{"compound": "CrBr2", "space_group": "P-3m1", "method": "rev-vdW-DF2", "crystallographic density Dx [g/cm^3]": 4.661, "mean NN distance [Å]": 2.645, "lattice constant a [Å]": 3.787, "lattice parameter c [Å]": 6.076, "average nearest-neighbor distance at the 6-coordinate Cr site [Å]": 2.645, "measured": "CrBr2 (monoclinic, C2/m): density = 4.36 g/cm³"}
{"compound": "Ga₅InAs₃Sb₃", "space_group": "Cm", "method": "DFT (PBEsol)", "mean atomic volume [Å³ per atom]": 26.4}
{"compound": "γ-InSe", "system": "-1% uniaxial strain parallel to [0001]", "method": "DFT-LDA", "mean atomic volume [Å³ per atom]": 27.4}
{"compound": "Ca₂Rb₂AsSb", "space_group": "P4mm", "method": "DFT (PBEsol)", "elastic tensor component C33 [GPa]": 32.63, "elastic tensor component C44 [GPa]": 6.87, "polycrystalline Poisson's ratio ν (Hill average)": 0.277, "polycrystalline longitudinal sound velocity [km s⁻¹]": 3.222, "vt (polycrystal) [km s⁻¹]": 1.789, "Debye temperature from elastic constants [K]": 178.2}
{"compound": "AsNi₂SbO₆", "space_group": "R3m", "system": "in the unit cell of AsMn₂SbO₆", "method": "DFT (PBE)", "mean NN distance [Å]": 1.873, "average nearest-neighbor distance at the 6-coordinate Ni site [Å]": 2.106}
{"compound": "ZnGePAs", "space_group": "I2₁2₁2₁", "system": "-1% uniaxial strain parallel to [010]", "method": "DFT (PBE)", "maximum first-shell bond length around germanium [Å]": 2.456, "average lateral strain [%]": 0.313}
{"compound": "OsCaBa₂O₆", "space_group": "Fm3̄m", "system": "under 3 GPa pressure", "method": "DFT (PBEsol)", "lattice constant a [Å]": 8.241, "crystallographic density Dx [g/cm^3]": 7.132, "mean NN distance [Å]": 2.139, "measured": "OsCaBa2O6 (B-site ordered cubic double perovskite, Fm-3m) at ambient pressure: a = 8.346 Å (powder, 3.5 K, Rietveld refinement)"}
{"compound": "BaLi₄N₂", "space_group": "I4₁/amd", "system": "-0.5% biaxial strain parallel to (110)", "method": "PBE+D3(BJ)", "calculated smallest direct gap [eV]": 1.097}
{"compound": "VErO₄", "space_group": "I4̄m2", "method": "DFT (PBE)", "remark": "doubtful", "density of states within about 0.2 eV of the Fermi energy [states/eV per atom]": 0.942}
{"compound": "TaSiC₂", "space_group": "P3m1", "method": "AM05", "remark": "doubtful: it includes the strain energy of another functional's geometry", "formation energy [eV/atom]": -0.01}
{"compound": "Sc₂YLaO₆", "space_group": "P3̄m1", "method": "hybrid DFT (HSE06)", "calculated smallest direct gap [eV]": 4.919}
{"compound": "LiSr4Mg", "space_group": "I422", "system": "+1.5% biaxial strain in the (100) plane", "method": "DFT (PBEsol)", "mean atomic volume [Å³ per atom]": 43.1}
{"compound": "NiCsAsO₄", "space_group": "Pna2₁", "method": "DFT (r2SCAN)", "largest local spin magnetic moment μ_spin [μ_B]": 1.690}
{"compound": "AlInN₂", "space_group": "Cm", "method": "DFT (PBE)", "electron effective mass m* [m0]": 0.15}
{"compound": "Al₃TiC₃", "space_group": "P6₃/mmc", "system": "-1% biaxial strain parallel to (0001)", "method": "DFT (PBE)", "lattice constant a [Å]": 3.277, "lattice parameter c [Å]": 16.43, "crystallographic density Dx [g/cm^3]": 3.582, "mean NN distance [Å]": 2.028, "shortest Al nearest-neighbour distance [Å]": 1.892, "maximum first-shell bond length around aluminum [Å]": 2.038}
{"compound": "Ga₃PSb₂", "space_group": "Imm2", "system": "-3.6% biaxial (010) strain at constant perpendicular cell length", "method": "MACE-MPA-0 (machine-learned potential)", "minimum optical phonon frequency ω_min at the Γ point (imaginary modes negative) [cm⁻¹]": 56.14}
{"compound": "NbTi₄N₅", "space_group": "R3̄m", "system": "-1.6% uniaxial strain parallel to [0001]", "method": "DFT (r2SCAN)", "mean atomic volume [Å³ per atom]": 9.7}
{"compound": "GeBi₂STe₃", "system": "freestanding sheet, in-plane uniaxial ε = +4.5%, ⊥ shortest lattice translation", "method": "LAK", "remark": "doubtful", "ionization potential (IP) [eV]": 5.38}
{"compound": "Hf5CN4", "space_group": "R-3m", "system": "-1.5% biaxial strain in the (0001) plane", "method": "DFT (PBE)", "density of states within about 0.2 eV of the Fermi energy [states/eV per atom]": 0.274, "energy difference ΔE with respect to the unstrained lattice [meV atom⁻¹]": 8.468, "direction-averaged in-plane stress σip (positive for tension) [GPa]": -7.568}
{"compound": "Zr₂Ru₃N₅", "space_group": "R3̄m", "method": "DFT (PBEsol)", "density of states within about 0.2 eV of the Fermi energy [states/eV per atom]": 0.381}
{"compound": "ZrHfCN", "space_group": "P4/mmm", "method": "SevenNet-l3i5 (machine-learned potential)", "minimum optical phonon frequency ω_min at the Γ point (imaginary modes negative) [cm⁻¹]": 154.9}
{"compound": "Al₂Hf₅C₃", "space_group": "R3̄m", "system": "uniaxial [112̄0] strain of -3.6%, laterally clamped", "method": "DFT (PBE)", "energy difference ΔE with respect to the unstrained lattice [meV atom⁻¹]": 22.37, "tension-positive uniaxial stress [GPa]": -12.86}
{"compound": "NbTaLi₂O₆", "space_group": "R3", "system": "+2.4% biaxial (0001) strain at constant perpendicular cell length", "method": "DFT (PBE)", "calculated smallest direct gap [eV]": 3.533}
{"compound": "W₂Nb₂As₃P₅", "space_group": "Cm", "system": "uniaxial [010] strain of +2%, laterally clamped", "method": "DFT (r2SCAN)", "energy difference ΔE with respect to the unstrained lattice [meV atom⁻¹]": 4.922, "tension-positive uniaxial stress [GPa]": 4.692}